Simulation summary

Q: What does PET-MAD-S 1.6 (machine-learned potential) give for Pb₂Cd₂S₃Se (R3̄m) ([11̄00]–[0001] shear strain: +2.4%)?
A: The strain energy is 1.491 meV/atom and the shear component of the stress tensor is 0.817 GPa.

Task: estimate the r2SCAN result for V₂In (I4/mmm).
Answer: Debye temperature (elastic) 457.7 K

Q: What does LDA give for In4Ga3Sb3As4 (R3m) (remark: doubtful: it includes the strain energy of another functional's geometry)?
A: The formation energy from the elements is -0.14 eV/atom.

Task: estimate the PBEsol result for Cd₃Pd (I4/mmm).
Answer: V/N 18.0 Å³/atom

Task: estimate the HSE06 result for VRh (P2/m) (+2% biaxial strain parallel to (001)).
Answer: V/N 13.5 Å³/atom
As measured, unstrained VRh (P4/mmm) has a volume of 13.58 Å³/atom (diffraction).

Q: What does MS-B86bl give for MgTaPt2 (P4/mmm)?
A: The average DOS within approximately ±0.2 eV of the Fermi level is 0.358 states/eV per atom and the mean magnitude of the group velocity on the Fermi surface is 6.820 10⁵ m/s.

Q: What does r2SCAN give for LaHf₂Cd₃In₆ (C2/m)?
A: The average DOS within approximately ±0.4 eV of the Fermi level is 0.357 states/eV per atom.

Task: estimate the rev-vdW-DF2 result for PtGe₂ (Fm3̄m).
Answer: incompressibility 111 GPa

Q: What does PET-OMat-S (machine-learned potential) give for Zn5AgSi (P4/mmm)?
A: The formation energy from the elements is 0.05 eV/atom.

Q: What does GAM give for Ga₃PAs₂ (P3m1)?
A: The formation energy from the elements is -0.31 eV/atom.

Q: What does PET-MAD-S 1.6 (machine-learned potential) give for Hf₂ZrCN (R3m)?
A: The lowest zone-center optical phonon frequency (negative if imaginary) is 66.77 cm⁻¹.

Q: What does HSE06 give for Y₂LuAlO (P4/mmm) (at 10 gigapascals)?
A: The V/N is 18.7 Å³/atom.

Q: What does HSE06 give for Ti₃GaC (Cmcm) (ε_[001] = -0.8%, uniaxial)?
A: The V/N is 13.8 Å³/atom.

Q: What does OFR2 give for Mn₂OsSi (Pmmm) (-1.2% biaxial strain parallel to (100)) (remark: doubtful)?
A: The V/N is 11.9 Å³/atom.

Task: estimate the HSEsol result for VAu₃ (R3̄m).
Answer: average DOS within approximately ±0.4 eV of the Fermi level 0.377 states/eV per atom, spin polarisation near the Fermi level 8.81 % and maximum local spin moment 2.727 μB

Q: What does rVV10 give for Pb₄F₄I₃Br (I4mm)?
A: The conduction-band effective mass is 0.41 m_0.